{"formula": "Ta2TiCN2", "sg": "Amm2", "xc": "LDA", "calculated density [g/cc]": 11.26, "mean nearest-neighbour distance [angstrom]": 2.053, "lattice constant a [angstrom]": 2.889, "unit cell dimension b [angstrom]": 9.114, "cell length c [angstrom]": 5.038, "mean bond length between the Ti site and its 3 nearest neighbours [angstrom]": 2.019}
{"formula": "alpha-GeS", "case": "-1% axial strain in the [010] direction", "xc": "rev-vdW-DF2", "longest Ge–neighbour distance in the first coordination sphere [angstrom]": 2.467, "⟨ε⊥⟩ [%]": 0.590}
{"formula": "Ti4Co5Pt", "sg": "P4/mmm", "case": "biaxial ε∥ = +3%, (001) plane", "xc": "r2SCAN+rVV10", "N(E) within ~0.2 eV of EF [states/eV per atom]": 1.019}
{"formula": "rock-salt NaF", "sg": "Fm-3m", "xc": "r²SCAN", "V/N [Å³ per atom]": 12.0, "lab value": "volume = 12.49 Å³/atom (341 K, diffraction)"}
{"formula": "ordered Cd0.5Hg0.5BrI", "sg": "P-4m2", "case": "+1% uniaxial deformation along [110], cell otherwise fixed", "xc": "PBE+D3(BJ)", "strain-induced change in total energy [meV/atom]": 0.164, "applied uniaxial stress (σ > 0 for tension) [GPa]": 0.200}
{"formula": "zinc-blende InSb", "sg": "F-43m", "xc": "LAK", "remark": "doubtful", "G_VRH [GPa]": 21.03, "E_VRH [GPa]": 53.34, "single-crystal elastic constant C11 [GPa]": 56.66, "single-crystal elastic constant C12 [GPa]": 29.21, "single-crystal elastic constant C44 [GPa]": 27.99, "Voigt-Reuss-Hill Poisson ratio ν_VRH": 0.268, "lab value": "shear modulus = 22.1 GPa (isotropic average of measured elastic constants), Young's modulus = 61.9 GPa (zincblende, isotropic polycrystal average), C11 = 64.7 GPa (cubic), C12 = 36.5 GPa (300 K), C44 = 30.2 GPa (cubic ZnS structure), Poisson's ratio = 0.298 (isotropic average of measured elastic constants)"}
{"formula": "ScHf4N5", "sg": "I4/m", "case": "-2% axial strain in the [110] direction", "xc": "SevenNet-l3i5 (machine-learned potential)", "strain-induced change in total energy [meV/atom]": 4.739, "applied uniaxial stress (σ > 0 for tension) [GPa]": -6.556}
{"formula": "TiSiO4", "sg": "C2", "xc": "rigid-ion Morse (force field)", "V/N [Å³ per atom]": 20.0}
{"formula": "Nb2CGe", "sg": "P63/mmc", "case": "on the lattice of Nb2CSn", "xc": "r²SCAN", "remark": "without LO-TO splitting", "highest-frequency Γ mode without LO–TO splitting [1/cm]": 573}
{"formula": "monoclinic HfO2", "xc": "r²SCAN", "calculated smallest valence-to-conduction band gap at the same k-point [eV]": 4.666, "lab value": "smallest direct gap = 5.61 eV (monoclinic, powder, 300 K, diffuse reflectance)"}
{"formula": "ordered W0.5Mo0.5OS", "sg": "P-6m2", "case": "biaxial ε∥ = +1%, (0001) plane", "xc": "PBE+D3(BJ)", "V/N [Å³ per atom]": 14.5}
{"formula": "Si2CGe", "sg": "P-4m2", "case": "biaxial ε∥ = -1%, (001) plane", "xc": "PBE+D3(BJ)", "V/N [Å³ per atom]": 14.7}
{"formula": "TaSnSe4", "case": "nanosheet", "xc": "PBE", "work function φ [eV]": 5.28}
{"formula": "C", "case": "nanosheet, uniaxial ΔL/L0 = -2% along the in-plane direction orthogonal to a shortest lattice vector", "xc": "PBEsol", "remark": "doubtful: the k-mesh, or the interpolation on it, may be too coarse; without LO-TO splitting", "highest-frequency Γ mode without LO–TO splitting [1/cm]": 1640}
{"formula": "Na2Hg2CTe", "sg": "P-6m2", "xc": "vdW-DF-cx", "remark": "doubtful: it relaxed to a cell whose proportions differ from the given one's by over 8%", "V/N [Å³ per atom]": 21.9}
{"formula": "NbNBr", "sg": "P3m1", "xc": "PBE+D3(BJ)", "calculated band-gap energy [eV]": 0.00}
{"formula": "BiSbS3", "sg": "Pnma", "case": "lattice fixed to that of BiSbSe3", "xc": "RPBE", "calculated band-gap energy [eV]": 1.30}
{"formula": "B2AsSb", "sg": "P3m1", "case": "biaxial ε∥ = -1.6%, (0001) plane", "xc": "PET-OMAD-S (machine-learned potential)", "remark": "without LO-TO splitting", "highest-frequency Γ mode without LO–TO splitting [1/cm]": 662}
{"formula": "Zr2Ag", "sg": "I4/mmm", "xc": "PBEsol", "N(E) within ~0.2 eV of EF [states/eV per atom]": 0.627, "Fermi velocity averaged over the Fermi surface [10⁵ m/s]": 4.157}
{"formula": "Y2Fe5Ni5", "sg": "Amm2", "case": "biaxial ε∥ = +1%, (001) plane", "xc": "PBE", "N(E) within ~0.4 eV of EF [states/eV per atom]": 0.989, "spin polarization around the Fermi energy [%]": -48.79, "maximum local spin moment [μB]": 2.463, "strain-induced change in total energy [meV/atom]": 1.965, "mean in-plane stress (negative in compression) [GPa]": 2.247}
{"formula": "BeCo3O4", "sg": "I-42m", "xc": "WC", "remark": "not the ground state", "N(E) within ~0.2 eV of EF [states/eV per atom]": 1.033, "spin polarization around the Fermi energy [%]": -52.24, "maximum local spin moment [μB]": 2.417}
{"formula": "Mg14SiSb", "sg": "Amm2", "xc": "PBE", "formation energy from the elements [eV/atom]": 0.01}
{"formula": "WGeSi", "sg": "Cm", "xc": "PBEsol", "formation energy from the elements [eV/atom]": -0.22}
{"formula": "ordered Ta0.25Nb0.75C", "sg": "Cmmm", "xc": "PBEsol", "N(E) within ~0.2 eV of EF [states/eV per atom]": 0.346}
{"formula": "Ga3NPAs", "sg": "P3m1", "xc": "PET-OMat-S (machine-learned potential)", "lowest q = 0 optical phonon frequency ν_opt (minus sign if imaginary) [1/cm]": 56.86}
{"formula": "h-MgO", "sg": "P63/mmc", "case": "+1.5% uniaxial strain along [0001]", "xc": "AM05", "strain-induced change in total energy [meV/atom]": 1.626, "applied uniaxial stress (σ > 0 for tension) [GPa]": 2.892}
{"formula": "Ge2ZrSiO6", "sg": "Pmm2", "xc": "PBEsol", "average electron effective mass [m_0]": 0.38}
{"formula": "Na2H2OTe", "sg": "Pm", "case": "-1% axial strain in the [010] direction", "xc": "MACE-MPA-0 (machine-learned potential)", "V/N [Å³ per atom]": 18.6}
{"formula": "Ag2InGaO4", "sg": "P2/m", "xc": "PBEsol", "remark": "without LO-TO splitting", "highest-frequency Γ mode without LO–TO splitting [1/cm]": 624}
{"formula": "LaYAl2O6", "sg": "R32", "case": "biaxial ε∥ = -3%, (10-10) plane", "xc": "PBE", "remark": "doubtful: the cells may differ in a second way, such as a distortion that only some of them made, so their differences needn't come from the stated change", "average electron effective mass [m_0]": 0.94}
{"formula": "CaCu5-type SrCu5", "sg": "P6/mmm", "xc": "PBEsol", "remark": "without LO-TO splitting", "highest-frequency Γ mode without LO–TO splitting [1/cm]": 256}
{"formula": "KMgCrF6", "sg": "Imma", "xc": "PBE+U", "V/N [Å³ per atom]": 15.4}